Simulation summary

Task: estimate the PET-MAD-S 1.6 (machine-learned potential) result for tetragonal CuRhTi6 (I4/mmm).
Answer: average volume per atom 15.8 Å³ per atom

Task: estimate the DFT-r2SCAN result for cubic YbB12 (ytterbium dodecaboride) (Fm-3m).
Answer: average volume per atom 8.0 Å³ per atom
In experiments on it, the volume is 7.98 Å³/atom (120 K, diffraction).

Task: estimate the DFT-PBEsol result for orthorhombic Au2Rh6Ti (Immm).
Answer: average volume per atom 14.3 Å³ per atom

Q: What does BEEF-vdW give for rhombohedral MnPbAgLiCl6 (R3)?
A: The average volume per atom is 26.2 Å³ per atom.

Task: estimate the optPBE-vdW result for orthorhombic Rh4IrV (Cmmm).
Answer: average volume per atom 14.1 Å³ per atom

Q: What does r2SCAN+rVV10 give for orthorhombic MnTiSb (Pnma) (remark: doubtful)?
A: The average volume per atom is 18.0 Å³ per atom.

Task: estimate the MACE-MPA-0 (machine-learned potential) result for monoclinic ordered ZrMoSi0.5Ge0.5 (P2_1/m).
Answer: average volume per atom 17.3 Å³ per atom

Task: estimate the DFT-HSE06 result for monoclinic ordered CaMg5Al1.5Ga0.5 (C2).
Answer: average volume per atom 23.8 Å³ per atom

Task: estimate the r2SCAN+rVV10 result for monoclinic MoSnS3Se (C2/m).
Answer: average volume per atom 21.4 Å³ per atom

Q: What does DFT-r2SCAN give for trigonal ULi2N2 (P-3m1)?
A: The average volume per atom is 11.6 Å³ per atom.

Task: estimate the PET-OMAD-S (machine-learned potential) result for monoclinic AlInAuCuTe4 (C2).
Answer: average volume per atom 29.7 Å³ per atom

Task: estimate the HSE06+D3 result for orthorhombic TeO2 (tellurium dioxide) (Pmc2_1).
Answer: average volume per atom 15.6 Å³ per atom
Experimentally, TeO2 (P41212) has a volume of 14.66 Å³/atom (diffraction).

Task: estimate the r2SCAN+rVV10 result for rhombohedral ScGeBiTe4 (R3m).
Answer: average volume per atom 30.6 Å³ per atom

Task: estimate the DFT-PBEsol result for tetragonal SnGa2MgAs4 (I-42m).
Answer: average volume per atom 25.2 Å³ per atom

Task: estimate the DFT-PBEsol result for monoclinic VAs4 (C2/c).
Answer: average volume per atom 18.8 Å³ per atom

Q: What does DFT-r2SCAN give for MoSi2-type PdTi2 (I4/mmm)?
A: The average volume per atom is 15.9 Å³ per atom.
Experiment gives it a volume of 16.00 Å³/atom (diffraction).